Compound	Space group	Case	Theory	Remark	Result	measured
Al₅Cu₃	Pm, #6	biaxial ε_∥ = -2.4%, (001) plane	revPBE+D3(BJ)	-	N(E) within ~0.2 eV of E_F 0.287 states/eV per atom	-
Ge₂SiC	P-4m2, #115	biaxial ε_∥ = +1%, (100) plane	PBEsol	-	V/N 16.6 Å3/atom	-
M'-type TaGdO₄	-	-	PBE+U	-	lattice constant a 5.208 angstrom; lattice parameter b 5.588 angstrom; lattice constant c 5.398 angstrom; lattice parameter β (conventional cell) 96.70 deg	a = 5.17 Å (on the paper's own axes)
24R-SiC	R3m	-0.75% uniaxial strain along [11-20]	PET-OMat-S (machine-learned potential)	-	E(ε) − E(0) 0.818 meV atom⁻¹; uniaxial normal stress (compression negative) -3.412 GPa	-
AlScN₂	P4/mmm, #123	uniaxial strain ∥ [100]: +2%, transverse dimensions constant	PET-OMat-S (machine-learned potential)	-	lowest zone-center optical phonon frequency (negative if imaginary) 89.94 1/cm	-
Ge₂Sc₂Se₅	P-3m1, #164	cell parameters taken from Ge₂Ga₂Se₅	LDA	-	calculated energy gap 0.58 eV	-
Ta3NbS8	-	sheet, +1% biaxial strain in its plane	PBEsol	-	calculated energy gap 0.00 eV	-
Na6SbBi	P-6m2	+1% uniaxial strain along [0001]	PBEsol	-	E(ε) − E(0) 0.252 meV atom⁻¹; uniaxial normal stress (compression negative) 0.422 GPa	-
GaScN₂	P3m1, #156	-	SCAN	-	calculated direct gap E_g,dir 2.606 eV	-
Ta₂NbTiSi₈	C222, #21	-	r²SCAN	-	N(E) within ~0.4 eV of E_F 0.295 states/eV per atom	-
AlInCu₂O₄	C2/m, #12	-	HSE06	-	calculated direct gap E_g,dir 2.787 eV	-
Y4HfZrSi2O14	Cm	-	HSEsol	-	calculated energy gap 6.33 eV	-
Al₁₀W₃NbTi₂	P4mm, #99	-	MS2	doubtful: it includes the strain energy of another functional's geometry	formation energy per atom -0.21 eV atom⁻¹	-
LuRbO₂	R-3m, #166	-	r²SCAN	-	electron band mass 0.55 m0	-
ZnHg₂Te₃	C2, #5	-	r²SCAN+SOC	without LO-TO splitting	highest phonon wavenumber at q = 0 (without LO–TO splitting) 189 1/cm	-
Ti₃HfO₈	C2/m, #12	+3% [010] uniaxial strain	GFN1-xTB (tight binding)	-	electron band mass 1.28 m0	-